DFT results

1. CaNi4O6 in Cmcm, (0 0 1) facet: r2SCAN surface energy 1.5 J/m^2
2. CdZn4Te4Se in Imm2: HSE06 theoretical smallest direct gap 2.03 eV, theoretical Eg (with SOC) 1.77 eV
3. Cs3Mo15Te17 in P6_3/m: r2SCAN calculated density 6.52 g cm⁻³, energy relative to competing phases 1 meV/atom, cohesive energy per atom 4.08 eV atom⁻¹, electronic density of states at the Fermi level N(EF) 0.32 per eV per atom
4. Ce2Y2O7 in Fd-3m: r2SCAN G 65 GPa, Young's modulus (Y) 170 GPa
5. Ba8Sr7WO4(O2)14 in P1: HSE06 theoretical band gap 3.2 eV
6. TiCu3Al2 in P6_3/mmc: r2SCAN total magnetic moment per atom 0.0 Bohr magnetons per atom
7. Sc3ZnN in R-3c, (10-14) facet: r2SCAN work function Φ 2.5 eV
8. Cu2CoO5 in C2/c, (1 0 -1) facet: PET-MAD, on structures that it relaxed and DFT didn't (remark: on (10−1)) Ea(H2(g) dissociative adsorption, MLIP//MLIP) 0.00 eV
9. MnSb2O6 in P321: r2SCAN+U formation energy from the elements -1.8 eV atom⁻¹
10. NaSbF6 in Fm-3m: r2SCAN+rVV10 total magnetic moment per atom 0.0 Bohr magnetons per atom
11. Sc6RuBi2 in P-62m: r2SCAN+rVV10 formation energy from the elements -0.6 eV atom⁻¹
12. cubic Y2O3: HSE06 theoretical band gap 5.7 eV; vs experiment: band gap 5.6 eV (approximate)
13. L12 ScAl3: the RPA on formation and cohesion (on r2SCAN's orbitals) compound formation energy from RPA total energies -0.47 eV atom⁻¹, atomisation energy per atom within the random phase approximation (RPA) 3.87 eV atom⁻¹; vs experiment: formation enthalpy -174 kJ/mol (L12 ordered cubic, 300 K)
14. Bi3SbSe6 in P2_1/m: r2SCAN+D4 total magnetic moment per atom 0.0 Bohr magnetons per atom
15. Tl3F5 in Pnma: r2SCAN volume 18 Å³/atom
16. ScCuGe in Pnma, V_{Sc}×, Sc-rich limit: r2SCAN ΔEf 3.4 eV
17. Pb7Ni8TiI8O48 in P1: HSE06 (remark: the magnetic order is undecided) maximum local magnetic moment 1.71 μB, saturation magnetisation μ_0M_s 0.00 T, magnetic energy difference ΔE = E_other − EFM (lowest-energy other order) -1 meV per magnetic atom
18. Ru4AlGe3 in P4/mmm, (0 0 1) facet: r2SCAN surface energy 1.6 J/m^2
19. Ca2Al3Ge in R-3m: r2SCAN G 46 GPa, Young's modulus (Y) 110 GPa
20. ordered CdSe0.25S0.75 in P-43m: r2SCAN+rVV10 formation energy from the elements -0.8 eV atom⁻¹
21. tetragonal Y2Ge2O7: HSE06 theoretical smallest direct gap 5.77 eV, theoretical Eg (with SOC) 5.77 eV
22. zircon-type LuPO4 in I4_1/amd: HSE06 theoretical band gap 8.1 eV; vs experiment: band gap 8.27 eV (approximate)
23. Zr5Al3C in P6_3/mcm, (20-21) facet: r2SCAN surface energy 2.0 J/m^2
24. anti-K2NiF4-type Ca4Bi2O, Cu_{i}: r2SCAN+rVV10, against HSE06's band edges donor depth below Ec 0.05 eV, acceptor CTL w.r.t. VBM 1.38 eV, trap depth of the deepest defect level, relative to the nearest band edge 0.05 eV